Computed values

## In2Nb7C6 (P-3m1)
DFT-r2SCAN results
atomic volume: 13.3 Å³ per atom

## V8O7 (Fm-3m), no spin
DFT-r2SCAN results
atomic volume: 9.2 Å³ per atom

## NbInRa2O6 (Fm-3m)
DFT-r2SCAN results
atomic volume: 14.8 Å³ per atom

## NdOCl (P4/nmm)
DFT-HSE06 results
atomic volume: 18.6 Å³ per atom
lab value: volume 18.25 Å³/atom (diffraction)

## YMnFeO4 (P4122)
DFT-r2SCAN results
atomic volume: 12.3 Å³ per atom

## Mg2OSe (Pmmn)
DFT-r2SCAN results
atomic volume: 15.1 Å³ per atom

## Co7SrSi3 (P4/nmm)
DFT-r2SCAN results
atomic volume: 14.0 Å³ per atom

## TiCu2Te4 (P-3m1)
vdW-DF-cx results
atomic volume: 24.2 Å³ per atom

## SrCaO4 (I41/amd)
r²SCAN+rVV10 results
atomic volume: 12.8 Å³ per atom

## Mn31LiSi8B12 (Pm)
DFT-r2SCAN results
atomic volume: 10.9 Å³ per atom

## MgB2C2 (Pnnm)
DFT-r2SCAN results
atomic volume: 9.2 Å³ per atom

## HeBa4Sc4O10 (P4/mmm)
DFT-r2SCAN results
atomic volume: 15.0 Å³ per atom